First-principles data

Sr2Pd3Ge4 in Cmcm / a learned potential, at 300 K with vibrations, on a structure that the potential relaxed and DFT didn't / volume at 300 K from a machine-learned potential including vibrational effects: 20.46 Å^3/atom
LuZn12 in I4/mmm / a learned potential, at 300 K with vibrations, on a structure that the potential relaxed and DFT didn't / volume at 300 K from a machine-learned potential including vibrational effects: 15.62 Å^3/atom
rock-salt MnO / a learned potential, at 300 K with vibrations, on a structure that the potential relaxed and DFT didn't / volume at 300 K from a machine-learned potential including vibrational effects: 10.97 Å^3/atom [experiment: volume = 10.98 Å³/atom (diffraction)]
Tl2Ba2O3 in I213 / a learned potential, at 300 K with vibrations, on a structure that the potential relaxed and DFT didn't / volume at 300 K from a machine-learned potential including vibrational effects: 20.73 Å^3/atom